Calculations on Ta2Ru in C2/m, No. 12 (+2.4% strain applied along the [100] axis) with r2SCAN meta-GGA yield a lattice parameter a of 10.49 Å, a b-axis length of 3.144 Å, a c-axis lattice parameter of 6.500 Å, a D_calc of 15.36 g/cm^3, a mean nearest-neighbour distance of 2.680 Å and a shortest Ru–neighbor distance in the first coordination shell of 2.670 Å. With DFT (PBEsol), we obtain for MoP in P63/mmc, No. 194 (+2% isotropic strain within the (0001) plane) (remark: without LO-TO splitting) a highest phonon wavenumber at q = 0 (without LO–TO splitting) of 450 cm^-1. In the lab, unstrained MoP (P-6m2) shows a highest zone-centre phonon of 409 cm⁻¹ (single crystal, Raman at room temperature). Calculations on Al3GaNPAs2 in Cm with PBEsol0 yield a calculated min. direct gap of 1.906 eV and a median optical transition energy E_med of 6.090 eV. Calculations on PbAg2C2O6 in P-3, No. 147 with rev-vdW-DF2 (remark: doubtful) yield a harmonic mean of the directional hole effective masses of 3.831 m0. Calculations on Ni12AlP3 in P4/mmm, No. 123 ((100) in-plane biaxial strain of +1.6%, no out-of-plane cell relaxation) with HISS yield a calculated VBM–CBM gap of 0.00 eV. Calculations on FeNi3Ag in Cmcm with EAM (force field) yield a bulk modulus of 120 GPa. With DFT (PBEsol), we obtain for L12 PtCu3 (-2% isotropic strain within the (110) plane) (remark: doubtful) a mean magnitude of the group velocity on the Fermi surface of 5.232 10⁵ m/s. Calculations on HfAu4Cd in C2/m, No. 12 with r2SCAN meta-GGA yield a wavenumber of the lowest-lying optical phonon at the Brillouin zone centre (negative if imaginary) of 66.69 cm^-1. With optB88-vdW, we obtain for Mn2Ir in Fd-3m a magnetic moment of 0.57 μB per atom. With rSCAN, we obtain for Hf4GaGeSi2 in P-6m2, No. 187 (remark: doubtful: it includes the strain energy of another functional's geometry) a formation energy per atom of -0.51 eV per atom. With DFT (PBEsol), we obtain for Au3Mg4 in I4/mmm, No. 139 ((110) in-plane biaxial strain of +3.6%, no out-of-plane cell relaxation) a DOS within ~0.2 eV of E_F of 0.324 states/eV per atom, an energy difference ΔE with respect to the unstrained lattice of 23.70 meV per atom and a mean biaxial stress (tension positive) of 5.217 GPa. Calculations on Cu4Rh2NiAl7 in C2/m, No. 12 with DFT (PBEsol) yield a calculated VBM–CBM gap of 0.00 eV.